Calculated properties

Task: estimate the r²SCAN+rVV10 result for zirconium trisulfide (ZrS<sub>3</sub>) in P2<sub>1</sub>/m.
Answer: formation enthalpy -1.44 eV atom⁻¹
Measurements on it find a formation enthalpy of -619.8 kJ/mol (powder, assessed value from Chemical Thermodynamics of Zirconium).